| Compound | Symmetry | Case | expt. | Method | Remark | Result |
|---|---|---|---|---|---|---|
| HfTaF6 | Fm-3m | on the lattice of HfVF6 | - | DFT (PBEsol) | doubtful: a missing or small moment may come from starting with too little spin, or none; without LO-TO splitting | maximum zone-center phonon frequency (no LO-TO splitting) 620 cm-1 |
| rock-salt CdSe | - | at 2 GPa | CdSe (P63mc) at ambient pressure: volume = 28.05 Å³/atom (diffraction) | SCAN | - | cell volume per atom 22.2 Å³/atom |